PBEsol run on ordered AlP0.5As0.5 [R3m], arsenic-site sulfur (S_As), in-plane biaxial strain of +1.5%, (0001) orientation (pseudocubic {111}), 1-in-7 substitution finished: lattice constant a = 4.001 Å, lattice parameter c = 18.96 Å, ⟨d⟩ from the doped site to its 4 NNs = 2.447 Å, ΔV_atom/V_atom = -0.991 %
r2SCAN+rVV10 run on TaSnSe4 [P2/m], sheet, 2 layers finished: work function φ = 5.43 eV
PBEsol0 run on AgP2 [P2_1/c] finished: calculated max. energy gap near EF = 1.973 eV, calculated ε(lowest unoccupied) − ε(highest occupied) = 1.973 eV
PBEsol run on (0001) InCu3O2 surface [R-3m], 13.0 Å thin film finished: specific surface energy = 0.10 J m⁻²
PBEsol run on SiC [P6_3/mmc] finished: formation enthalpy = 0.46 eV/atom [lab value: SiC (F-43m): formation enthalpy = -73.1 kJ/mol (give or take 0.033, at 298 K)]
PET-OMat-S (machine-learned potential) run on ordered Ta0.5Nb0.5N [Pmc2_1] finished: G_VRH = 54.94 GPa, E_VRH = 151.9 GPa, Poisson's ratio (Hill) = 0.382
LDA run on TaWTe4 [Cm] finished: electronic density of states near the Fermi level (within about 0.2 eV) = 0.516 states/eV per atom
r2SCAN run on ordered W0.75Mo0.25Ge0.25Si1.75 [Pm] finished: electronic density of states near the Fermi level (within about 0.4 eV) = 0.107 states/eV per atom
PBEsol run on Ru2P [Fm-3m], ruthenium-site nickel (Ni_Ru), site fraction 1/16 finished: lattice constant a = 5.473 Å, ⟨d⟩ from the doped site to its 4 NNs = 2.383 Å, ΔV_atom/V_atom = -0.885 %
vdW-DF-cx run on Na2BrF [P4/mmm] finished: CBM effective mass = 0.42 mₑ
PBE run on (110) AgNiAl surface [I4mm], 10.6 Å thin film finished: work function φ = 4.64 eV
PBEsol run on (110) zinc blende Si0.5Ge0.5 surface, d_slab = 11.8 Å, hydrogen termination finished: IP = 4.43 eV
PBE+D3 run on LiBiCl4 [C2/m], nanosheet, layer count 3 finished: CBM depth below vacuum = 4.38 eV
r2SCAN run on ordered Ge0.5SiSn0.5C [P3m1], neutral vacant tin site (Va_Sn), supercell of 24 atoms finished: electronic density of states near the Fermi level (within about 0.4 eV) = 0.241 states/eV per atom
PBE run on Al13Os4 [C2/m], aluminum-site cadmium (Cd_Al) (site 1 of 7), 3.85% Cd-doped finished: electronic density of states near the Fermi level (within about 0.4 eV) = 0.262 states/eV per atom
PBE+D3(BJ) run on Ge5SiP6 [Cm], sheet, 2 layers finished: IP = 4.99 eV
PET-OMAD-S (machine-learned potential) run on Pt2Si [I4/mmm], (101) surface, 9.9 Å film (remark: doubtful) finished: specific surface energy = 1.53 J m⁻²
PBE run on NaLiSc2F8 [P2/m] finished: density ρ = 3.102 g/cm3, average nearest-neighbour interatomic distance = 2.124 Å, lattice constant a = 6.413 Å, cell length b = 3.760 Å, lattice parameter c = 6.456 Å, angle β between the conventional lattice vectors a and c = 110.8 deg
PBE run on (110) rock salt CdSe surface, 6.0 Å thin film (remark: doubtful: it includes the strain energy of another functional's geometry) finished: specific surface energy = 0.52 J m⁻²
PBE run on NaCrSe2, (11-20) film, about 8 Å thick (on the ordered crystal's own axes), with Cu for the outermost Na finished: average nearest-neighbour interatomic distance = 2.422 Å, separation of the outermost nuclei along the surface normal = 6.176 Å, substituent–host NN distance in the slab = 2.300 Å
PBE run on (010) TiO2 surface [Pnma], 7.5 Å thin film finished: calculated minimum direct energy gap = 3.244 eV [lab value: bulk TiO2 (anatase, I41/amd): smallest direct gap = 3.5 eV]
PBEsol run on InPtZn [Imma] finished: volume = 16.8 Å^3/atom
PBEsol run on ordered Zr0.5Ti0.5N [R-3m] finished: formation enthalpy = -1.92 eV/atom
PBE+D3(BJ) run on BiSbSeTe2 [R3m], nanosheet, layer count 2 (remark: doubtful) finished: CBM depth below vacuum = 4.99 eV
r2SCAN+D3(BJ) run on tolbachite (CuCl2) [C2/m], nanosheet, 1L finished: average nearest-neighbour interatomic distance = 2.278 Å, separation of the outermost nuclei along the surface normal = 2.727 Å, lattice constant a = 3.299 Å, cell length b = 6.799 Å
r2SCAN run on (110) Zr5Te4 surface [I4/m], 7.6 Å thin film finished: electronic density of states near the Fermi level (within about 0.2 eV) = 0.428 states/eV per atom
MACE-MPA-0 (machine-learned potential) run on ZnCd3O4 [P-43m], Al substituting for Zn, 1 in 4 finished: energy of substitution = -4.13 eV
PBEsol run on (11-20) ScGaAlN3 surface [P3m1], 9.2 Å thin film finished: IP = 4.48 eV
GLLB-SC run on MoSeTe, sheet finished: orientationally averaged effective hole mass (harmonic average) = 0.779 mₑ
PBE run on GeSb2Se2Te2 [R3m], sheet, 1 layer (remark: doubtful) finished: IP = 4.59 eV
PET-MAD-S 1.6+D3(BJ) (machine-learned potential) run on CuPt-ordered InP0.5As0.5 finished: volume = 26.6 Å^3/atom
r2SCAN run on (10-10) Hf2ZrCN2 surface [P-3m1], 8.4 Å thin film finished: work function φ = 3.88 eV